Simulation summary

Crystal, Space group, experiment, Functional, Volume [Å³/atom]
Ba3YInS6, R-3c, -, r2SCAN+rVV10, 26.5
Na6PbO5, I4mm, volume 13.72 Å³/atom (diffraction), r²SCAN, 13.7
PdSmKO3, C2/m, "volume 15.23 Å³/atom (294 K, diffraction)", r²SCAN, 15.3
Ca3As2P, P-62m, -, r2SCAN+rVV10, 25.2
Bi6SeO12, R-3, -, r²SCAN, 15.1
WV3Se8, Cm, -, r2SCAN+rVV10, 20.5
Ca5V3O12F, P-1, volume 13.58 Å³/atom (diffraction), r²SCAN, 13.4
ZnMg2As2, P3m1, -, r²SCAN, 20.0